Computed values

Crystal & Symmetry & System & experimental value & Theory & Remark & Calculated energy band gap [eV] \\
\hline
CsBiF4 & #166 & - & - & HSE06@PBE & - & 6.10 \\
titanium(IV) oxide-II & - & - & TiO2 (Pbcn): band gap 3.18 eV (powder, nanostructure, valence-loss EELS and UV-VIS diffuse reflectance) & HSE06 & - & 4.10 \\
InSc2AlN4 & #115 & - & - & HSEsol & - & 2.82 \\
pyrochlore Pb2Nb2O7 & - & -2.4% biaxial strain in the (001) plane, other dimensions held & - & HSE06@PBE & - & 2.36 \\
Ta3AlC2 & #194 & -2.25% uniaxial strain along [0001] & - & PBEsol & - & 0.00 \\
ordered CdSe0.625Te0.375 & #156 & -2% biaxial strain in the (0001) plane & - & PBE & doubtful: the gap is so narrow that the bands may be crossed or inverted & 0.12 \\
AuAlSSe & #160 & - & - & PBE+D3(BJ) & - & 0.00 \\
GeS & P63/mmc & - & GeS (orthorhombic layered, Pnma): band gap 1.69 eV (80 K, optical absorption) & HSE06 & - & 0.00 \\
Hf5SiN8 & I-4 & at 8 GPa & - & LDA & - & 1.66 \\
AlW7 & P2/m & - & - & optB88-vdW & - & 0.00 \\
boron antimonide & - & atomically thin sheet, +2% biaxial strain in its plane & - & HSE06@PBE & - & 0.64 \\
manganous pyrophosphate & #14 & -0.8% biaxial strain in the (001) plane & - & RPBE & not the ground state & 2.02 \\
CsCu2Cl3 & #63 & - & CsCu2Cl3 (Cmcm): optical gap 4.33 eV (film, 90 K, optical absorption) & PBEsol & - & 1.94 \\
Sc2GaN3 & #123 & - & - & r²SCAN & - & 0.64 \\
Ba2ScTaO6 & #123 & +1.5% uniaxial strain along [100] & unstrained Ba2ScTaO6 (Fm-3m): band gap 4.66 eV (powder, diffuse reflectance) & HSE06 & - & 2.37 \\
rutile tin(IV) oxide & - & -3% uniaxial strain along [001] & SnO2 (P42/mnm): band gap 3.7 eV (n-type) & LDA & - & 1.30 \\
W3Mo3B2P2 & #38 & - & - & LDA & - & 0.00 \\
CrZrCN & #123 & on the lattice of VZrCN & - & revTPSS & - & 0.00 \\
AuCo4In3 & P-6m2 & at 5 GPa & - & r²SCAN & - & 0.00 \\
LaPtBi & F-43m & on the lattice of LuPtBi & - & PBEsol & doubtful: the gap is so narrow that the bands may be crossed or inverted & 0.09 \\
W2MoSi6 & #21 & +4.5% shear strain between [001] and [010] & - & HSE06 & - & 0.35 \\
TaVO5 & P21/m & +1% biaxial strain in the (100) plane & - & PW91 & - & 1.42 \\
Ti4AlSiC2 & Pm & at 10 GPa & - & r²SCAN & - & 0.00 \\
Cs4Au6S5 & #157 & at 2 GPa & - & r²SCAN & - & 2.49 \\
Sr2TiSnO6 & #87 & at 2 GPa & - & HSE06 & - & 4.58 \\
indium(II) sulfide & #194 & - & InS (orthorhombic, Pnnm): band gap 1.9 eV & GW (G₀W₀@PBE) & - & 1.48 \\
arsenic(III) selenide & - & atomically thin sheet & - & LDA & - & 0.71 \\
Sn2GeSiO8 & #5 & -3% uniaxial strain along [100] & - & HSE06@PBE & - & 4.37 \\
gallium mononitride & #194 & at 2 GPa & GaN (2H, P63mc) at ambient pressure: band gap 3.39 eV (300 K) & GW (G₀W₀@PBE) & - & 2.23 \\
pyrochlore yttrium zirconate & - & -0.8% biaxial strain in the (001) plane & - & PBEsol & - & 2.70 \\
BaCaTi2O6 & #121 & - & - & PBE & - & 2.14 \\
Sc5AlN6 & #146 & - & - & HSEsol & - & 1.79 \\